DFT results

Calculations on rock salt CdS [Fm-3m, no. 225] with DFT (LDA) yield a V/N of 19.5 Å³ per atom. Experimentally, CdS (F-43m) has a volume of 24.81 Å³/atom (diffraction).

With BEEF-vdW, we obtain for berndtite (SnS$_{2}$) [P-3m1, no. 164] (+0.8% biaxial strain in the (10-10) plane) a V/N of 25.9 Å³ per atom.

Calculations on Ga$_{3}$La$_{2}$Mg [P4/mmm, no. 123] with DFT-HSE06 yield a V/N of 24.0 Å³ per atom.

Calculations on Al$_{3}$InP$_{2}$Sb$_{2}$ [Cm, no. 8] (+1% biaxial strain in the (001) plane) with SevenNet-0 (machine-learned potential) yield a V/N of 26.6 Å³ per atom.